DFT results

## BaNiScSe3 (space group P-1, No. 2)
DFT-HSE06 results
computed electronic band gap: 1.21 eV

## BiUTiO6 (space group P-31c)
DFT-HSE06 results
computed electronic band gap: 3.00 eV

## ordered Ba3Sb1.5P0.5 (space group P2_1/c, No. 14)
DFT-HSE06 results
computed electronic band gap: 1.37 eV

## Al2VBr8 (space group C2/c, No. 15)
r²SCAN+U+rVV10 results
computed electronic band gap: 3.29 eV

## Pb4HgSe5 (space group I4/mmm, No. 139)
DFT-HSE06 results
computed electronic band gap: 0.00 eV

## Li2CaMnCl8 (space group P-1)
DFT-HSE06 results
computed electronic band gap: 1.62 eV

## LiFeP2O7 (space group P2_1, No. 4)
DFT-HSE06 results
computed electronic band gap: 4.17 eV
measured: optical gap 2.58 eV (single crystal, absorption edge in optical transmission)

## K2Cr2GeS6 (space group C2/m)
DFT-HSE06 results
computed electronic band gap: 2.18 eV